Calculated properties

[r²SCAN] larnite (dicalcium silicate): calculated minimum vertical gap between the valence and conduction bands = 5.66 eV
[HSE06] V2O5 (P4122): calculated minimum vertical gap between the valence and conduction bands = 2.85 eV, theoretical density = 2.45 g/cc, energy above the convex hull of competing phases = -39 meV/atom; vs measured: V2O5 (Pmmn): smallest direct gap 2.3 eV (powder, diffuse reflectance); V2O5 (rhombic, Pmmn): density 3.357 g/cm³ (291 K)
[HSE06] CdInAlGeP4 (I-4): calculated minimum vertical gap between the valence and conduction bands = 2.21 eV, calculated band gap in the presence of spin-orbit coupling = 2.20 eV, theoretical density = 4.13 g/cc, energy above the convex hull of competing phases = 2 meV/atom
[HSE06] GeO5Te (P2_1/c, monoclinic): calculated minimum vertical gap between the valence and conduction bands = 2.50 eV
[HSE06] AsCuGa2Se2 (I-4m2, tetragonal): calculated minimum vertical gap between the valence and conduction bands = 0.89 eV, calculated band gap in the presence of spin-orbit coupling = 0.81 eV
[HSE06] perovskite N3TaTh: calculated minimum vertical gap between the valence and conduction bands = 0.88 eV, calculated band gap in the presence of spin-orbit coupling = 0.58 eV, theoretical density = 11.53 g/cc, energy above the convex hull of competing phases = 239 meV/atom
[r2SCANh] AsHfRbSe (P2_1/m, monoclinic): calculated minimum vertical gap between the valence and conduction bands = 1.13 eV, calculated band gap in the presence of spin-orbit coupling = 0.96 eV, theoretical density = 6.36 g/cc, energy above the convex hull of competing phases = 42 meV/atom
[HSE06] AsO3Sc (P6_322, hexagonal): calculated minimum vertical gap between the valence and conduction bands = 4.75 eV
[HSE06+D3] PbThO4 (P21): calculated minimum vertical gap between the valence and conduction bands = 2.58 eV, calculated band gap in the presence of spin-orbit coupling = 2.49 eV, theoretical density = 10.03 g/cc, energy above the convex hull of competing phases = 50 meV/atom
[r2SCAN+U] GdAlTiO5 (P-1): calculated minimum vertical gap between the valence and conduction bands = 3.75 eV
[HSE06] beryllium fluoride (Cm, monoclinic): calculated minimum vertical gap between the valence and conduction bands = 10.39 eV
[HSE06] Sb2SiO5 (Cmc21): calculated minimum vertical gap between the valence and conduction bands = 4.43 eV, theoretical density = 5.25 g/cc
[HSE06] As4GaK4LiMg2 (I-42m, tetragonal): calculated minimum vertical gap between the valence and conduction bands = 1.93 eV
[HSE06] ZnGe2Se3 (Pmmn): calculated minimum vertical gap between the valence and conduction bands = 1.84 eV, calculated band gap in the presence of spin-orbit coupling = 1.54 eV
[HSE06] Al4B6O15 (R3, rhombohedral): calculated minimum vertical gap between the valence and conduction bands = 8.01 eV
[HSE06] Rb3Ba5TiNb3O15(O2) (P1): calculated minimum vertical gap between the valence and conduction bands = 5.37 eV, calculated band gap in the presence of spin-orbit coupling = 5.37 eV
[r²SCAN] Ca2O8Pd3 (R-3m, rhombohedral): calculated minimum vertical gap between the valence and conduction bands = 1.29 eV
[HSE06] MgNiO6Y2 (P2_1/c, monoclinic): calculated minimum vertical gap between the valence and conduction bands = 3.13 eV
[HSE06] AsO5Sb (P2_1/c, monoclinic): calculated minimum vertical gap between the valence and conduction bands = 3.58 eV, calculated band gap in the presence of spin-orbit coupling = 3.58 eV
[HSE06] Ba2La2O5 (P-3m1, trigonal): calculated minimum vertical gap between the valence and conduction bands = 4.07 eV
[HSE06] GdFeO3-type O3TiY: calculated minimum vertical gap between the valence and conduction bands = 2.15 eV; vs measured: band gap 1.0 eV (perovskite, Mott insulator)
[HSE06] AsCs8O35SiTaTi10Zr4 (P1, triclinic): calculated minimum vertical gap between the valence and conduction bands = 2.80 eV
[HSE06] AgZn2AlO4 (I-42m): calculated minimum vertical gap between the valence and conduction bands = 2.43 eV, calculated band gap in the presence of spin-orbit coupling = 1.88 eV
[HSE06] AsGa3In4O13 (R-3, rhombohedral): calculated minimum vertical gap between the valence and conduction bands = 2.63 eV, calculated band gap in the presence of spin-orbit coupling = 2.42 eV
[HSE06] AlCoO3 (R-3, rhombohedral): calculated minimum vertical gap between the valence and conduction bands = 4.54 eV, theoretical density = 5.26 g/cc, energy above the convex hull of competing phases = 65 meV/atom
[r2SCANh] Ba7Bi3KSe3 (R3, rhombohedral): calculated minimum vertical gap between the valence and conduction bands = 1.72 eV, calculated band gap in the presence of spin-orbit coupling = 1.31 eV, theoretical density = 5.60 g/cc, energy above the convex hull of competing phases = 64 meV/atom
[HSE06+D3] keutschite (AgAsCu2S4): calculated minimum vertical gap between the valence and conduction bands = 1.57 eV, calculated band gap in the presence of spin-orbit coupling = 1.56 eV, theoretical density = 4.83 g/cc, energy above the convex hull of competing phases = -3 meV/atom
[HSE06] LiSiSe2 (P-1): calculated minimum vertical gap between the valence and conduction bands = 2.94 eV, calculated band gap in the presence of spin-orbit coupling = 2.77 eV
[HSE06] Be2O7V2 (P-1, triclinic): calculated minimum vertical gap between the valence and conduction bands = 2.93 eV
[r²SCAN] B1 yttrium nitride: calculated minimum vertical gap between the valence and conduction bands = 0.98 eV; vs measured: smallest direct gap 1.45 eV (powder, optical absorption edge)
[HSE06] Ag2In2Te3S (C2): calculated minimum vertical gap between the valence and conduction bands = 1.06 eV
[HSE06] AgC2KN2 (P-31c, trigonal): calculated minimum vertical gap between the valence and conduction bands = 4.06 eV, calculated band gap in the presence of spin-orbit coupling = 4.03 eV